corundum-type In2O3 (R-3c), +1% biaxial strain in the (10-10) plane
functional: DFT-PBE
energy difference ΔE with respect to the unstrained lattice: 1.620 meV/atom
average of the two in-plane principal stresses (tension taken as positive): 2.164 GPa

Y2Sc5GaN8 (C222, no. 21)
functional: optB86b-vdW
cell volume per atom: 12 Å³/atom

Sn2GeTe3 (P-3m1, no. 164)
functional: MACE-MPA-0 (machine-learned potential)
cell volume per atom: 31 Å³/atom

Li2HfVO4 (P4/mmm, no. 123)
functional: DFT-PBEsol
magnetic moment: 0.2 μB/atom

HfSi5C4Ge2 (P3m1, no. 156)
functional: DFT-PBEsol
calculated VBM–CBM gap: 0.0 eV

In6TeS2Se3, nanosheet, under an in-plane biaxial strain of +2.4%
functional: DFT-PBE
remark: doubtful
valence band maximum below the vacuum level: 5.8 eV

ScAl7N8 (Cm, no. 8)
functional: DFT-PBEsol
shortest Sc–X distance (X in the first shell): 2.036 Å
maximum first-shell bond length around scandium: 2.066 Å

BaSrHfTiO6 (P4/nmm), -1.5% biaxial strain in the (001) plane
functional: DFT-PBE
remark: doubtful
hole eff. mass (directional harmonic avg.): 1.467 mₑ

fcc Ti
functional: EAM (force field)
aggregate compressional wave velocity VP: 5.697 km s⁻¹
transverse acoustic velocity vT in polycrystalline form: 2.771 km s⁻¹
ΘD (elastic): 354.1 K
observed: Ti (phase not stated): longitudinal speed of sound 6070 m/s (polycrystal, 293 K, isotropic, unbounded solid), transverse speed of sound 3125 m/s, or 3.125 km/s (polycrystal, 293 K, isotropic, unbounded solid), Debye temperature 420 K (calorimetric, from low-temperature heat capacity)

In3AlSb2As2 (R3m, no. 160)
functional: PET-MAD-S 1.6 (machine-learned potential)
second-order elastic constant C44: 22.31 GPa
isotropic Poisson ratio (VRH): 0.291
HV (empirical estimate): 3.713 GPa
aggregate compressional wave velocity VP: 3.974 km s⁻¹
transverse acoustic velocity vT in polycrystalline form: 2.158 km s⁻¹
ΘD (elastic): 230.5 K

WMoTe4 (P-6m2, no. 187), +2% isotropic strain within the (0001) plane
functional: DFT (LDA)
calculated minimum direct band gap: 0.768 eV

Al3Ga2N3Sb2 (R3m, no. 160)
functional: SevenNet-l3i5 (machine-learned potential)
remark: without LO-TO splitting
highest phonon wavenumber at q = 0 (without LO–TO splitting): 649 1/cm

Co4NiGe (P-6m2), at 5 GPa
functional: PET-OMat-S (machine-learned potential)
cell volume per atom: 11 Å³/atom

zincblende GaAs, -4.5% uniaxial deformation along [111], cell otherwise fixed
functional: DFT-PBE
remark: without LO-TO splitting
highest phonon wavenumber at q = 0 (without LO–TO splitting): 273 1/cm
observed: unstrained GaAs (F-43m): highest zone-centre phonon 268.2 cm⁻¹ (far-infrared ellipsometry)

In2SiGeO7 (Cm), -1.6% uniaxial strain along [001]
functional: DFT-PBEsol
energy difference ΔE with respect to the unstrained lattice: 1.411 meV/atom
uniaxial tensile stress (negative in compression): -2.082 GPa

SnGe3Se2Te2 (Pm, no. 6), (001) in-plane biaxial strain of -1.5%, no out-of-plane cell relaxation
functional: rev-vdW-DF2
avg. NN distance rNN: 2.705 Å
shortest Sn–X distance (X in the first shell): 2.771 Å
maximum first-shell bond length around tin: 2.824 Å

CuPt-ordered InAlP2
functional: DFT (LDA)
remark: doubtful: it includes the strain energy of another functional's geometry
ΔEf: -0.4 eV per atom

WSO6 (P4/mmm)
functional: SCAN
remark: doubtful: it includes the strain energy of another functional's geometry
ΔEf: -1.0 eV per atom

ZnCl2 (P42/nmc)
functional: DFT (LDA)
Hill shear modulus: 13.08 GPa
modulus of elasticity (Hill average): 35.45 GPa
second-order elastic constant C11: 82.82 GPa
second-order elastic constant C12: 16.54 GPa
second-order elastic constant C13: 33.09 GPa

TiReS4 (P-6m2, no. 187)
functional: rev-vdW-DF2
ΔEf: -0.9 eV per atom

Sn3SSeTe (P3m1, no. 156)
functional: DFT (LDA)
cell volume per atom: 26 Å³/atom

CoS2 (Pa-3)
functional: DFT-PBEsol
mean density of states in a window of roughly ±0.4 eV centred on EF: 0.576 states/eV per atom
spin polarization near EF: 23.28 %
highest spin magnetic moment among all atomic sites: 0.706 μ_B
observed: ordered moment 0.9 μB (pyrite, for Co, 2 K)

Ge4SeTe3 (C2/m, no. 12), P = 2 GPa
functional: HSE06@PBE
calculated minimum direct band gap: 0.415 eV

Ga2GeSiO7 (Cm, no. 8)
functional: HSEsol
calculated VBM–CBM gap: 4.6 eV

TiSi2O6 (C222)
functional: DFT-HSE06
calculated VBM–CBM gap: 6.0 eV

Sn2SeTe3 (P3m1, no. 156)
functional: rVV10
cell volume per atom: 31 Å³/atom

AlCl3 (C2/m, no. 12), P = 4 GPa
functional: PBE+D3(BJ)
static relative permittivity: 6

HgPb3STe3 (Pmm2, no. 25)
functional: DFT-PBE
remark: doubtful: it includes the strain energy of another functional's geometry
ΔEf: -0.3 eV per atom

CoWP (Pnma)
functional: DFT-PBE
ΔEf: -0.5 eV per atom

Ba3TaRu2O9 (P4/mmm, no. 123)
functional: SevenNet-l3i5 (machine-learned potential)
remark: not the ground state
lowest zone-centre optic mode frequency (negative when imaginary): 62.66 1/cm

RuCu2Al6 (I4/mmm, no. 139), P = 4.5 GPa
functional: DFT (LDA)
mean density of states in a window of roughly ±0.2 eV centred on EF: 0.407 states/eV per atom

thortveitite-type Cd2V2O7, -2.4% isotropic strain within the (001) plane
functional: DFT-r2SCAN
cell volume per atom: 14 Å³/atom
observed: unstrained Cd2V2O7 (P-1): volume 12.79 Å³/atom (296 K, diffraction)